DFT results

We ran PBEsol on Sc2AlN3 (I4/mmm) (at 1.5 GPa) (remark: without LO-TO splitting) and found that its highest zone-center phonon is 714 cm-1.
We ran PET-OMAD-S (machine-learned potential) on Nb₃Mo₅ (Im3̄m) (remark: without LO-TO splitting) and found that its highest zone-center phonon is 254 cm-1.
When Ca₂Cu₄Te₃Se (Cm) is calculated with PBEsol (remark: without LO-TO splitting), the highest zone-center phonon is 205 cm-1.
We ran BLYP+D3(BJ) on Cs3AuO (Pm-3m) (remark: without LO-TO splitting) and found that its highest zone-center phonon is 132 cm-1.
We ran PBEsol on Be₂Hg₄Se₅Te (P3m1) (remark: without LO-TO splitting) and found that its highest zone-center phonon is 515 cm-1.
When SrCa3Pt (Pm-3m) is calculated with PET-OMAD-S (machine-learned potential) (remark: without LO-TO splitting), the highest zone-center phonon is 218 cm-1.
We ran PBEsol on YAuS₂ (P2/m) (remark: without LO-TO splitting) and found that its highest zone-center phonon is 339 cm-1.
We ran r²SCAN+rVV10 on Pb3TeSe8 (R-3m) (remark: without LO-TO splitting) and found that its highest zone-center phonon is 196 cm-1.
We ran PBEsol on monoclinic Ag₂CO₃ (-0.75% (010) biaxial strain) (remark: without LO-TO splitting) and found that its highest zone-center phonon is 1497 cm-1.
We ran vdW-DF2 on TiNI (P4/nmm) (remark: without LO-TO splitting) and found that its highest zone-center phonon is 605 cm-1.
We ran r2SCAN on beta-Ga2O3 (C2/m) (at 5 GPa) (remark: without LO-TO splitting) and found that its highest zone-center phonon is 784 cm-1. Measurements on Ga2O3 (beta, monoclinic, C2/m) at ambient pressure find a highest zone-centre phonon of 767.3 cm⁻¹ (293 K, polarized micro-Raman).
We ran HSE06 on Ti₂Sn (P6₃/mmc) (remark: without LO-TO splitting) and found that its highest zone-center phonon is 295 cm-1.
We ran HSE12 on Li2RuIn (F-43m) (remark: without LO-TO splitting) and found that its highest zone-center phonon is 391 cm-1.
When Co4Al3Si (P4/mmm) is calculated with PBEsol (remark: without LO-TO splitting), the highest zone-center phonon is 416 cm-1.
When BaH₂CdO₂Cl₂ (P3m1) is calculated with PBEsol (remark: without LO-TO splitting), the highest zone-center phonon is 3607 cm-1.
We ran r2SCAN on MgCd₃Zn₂Se₆ (P3m1) (remark: without LO-TO splitting) and found that its highest zone-center phonon is 311 cm-1.
We ran r2SCAN on Mg₂In₂O₅ (R3m) (remark: without LO-TO splitting) and found that its highest zone-center phonon is 685 cm-1.
When Mo₂WAl₉ (Fmmm) is calculated with PBEsol (remark: without LO-TO splitting), the highest zone-center phonon is 420 cm-1.
We ran r2SCAN on CdHgS₂ (Pmc2₁) (remark: without LO-TO splitting) and found that its highest zone-center phonon is 291 cm-1.
We ran r2SCAN on Cd₃Mn₂SeTe₄ (I4̄m2) (remark: not the ground state; without LO-TO splitting) and found that its highest zone-center phonon is 193 cm-1.
When Be₃Hg₂ZnS₆ (P3m1) is calculated with PBEsol (remark: without LO-TO splitting), the highest zone-center phonon is 635 cm-1.
We ran PBEsol on Al₅P₂As₂Sb (Imm2) (remark: without LO-TO splitting) and found that its highest zone-center phonon is 424 cm-1.
We ran SevenNet-l3i5 (machine-learned potential) on GaAlNP (P3m1) (uniaxial [112̄0] strain of -2.25%, laterally clamped) (remark: without LO-TO splitting) and found that its highest zone-center phonon is 659 cm-1.
We ran SevenNet-0 (machine-learned potential) on Al4BN5 (R3m) (remark: without LO-TO splitting) and found that its highest zone-center phonon is 1086 cm-1.
When SrCaIr4Ge4 (Cmmm) is calculated with HSE06 (remark: without LO-TO splitting), the highest zone-center phonon is 267 cm-1.
When AlInGaBAs₄ (Pm) (pressure: 1.5 GPa) is calculated with PET-OMat-S (machine-learned potential) (remark: without LO-TO splitting), the highest zone-center phonon is 558 cm-1.
When InB₃P₄ (R3m) (pressure: 10 GPa) is calculated with PBEsol (remark: without LO-TO splitting), the highest zone-center phonon is 862 cm-1.
When ScAlN₂ (P4/mmm) (pressure: 6 GPa) is calculated with r2SCAN (remark: without LO-TO splitting), the highest zone-center phonon is 678 cm-1.
When N (P1̄) is calculated with r²SCAN+D3(BJ) (remark: doubtful: the differences between the cells may be largely numerical noise or rounding; without LO-TO splitting), the highest zone-center phonon is 2415 cm-1. Experimentally, N2 (Pa-3) has a highest zone-centre phonon of 2328 cm⁻¹ (Raman).
We ran Stillinger-Weber (force field) on Cd₃Zn₂Se₂Te₃ (Imm2) (remark: without LO-TO splitting) and found that its highest zone-center phonon is 305 cm-1.
We ran PBEsol on Y₂In₂S (R3̄m) (+2% (0001) biaxial strain) (remark: without LO-TO splitting) and found that its highest zone-center phonon is 320 cm-1.
We ran r2SCAN on MgAg₂SnTe₄ (I4̄) (remark: without LO-TO splitting) and found that its highest zone-center phonon is 246 cm-1.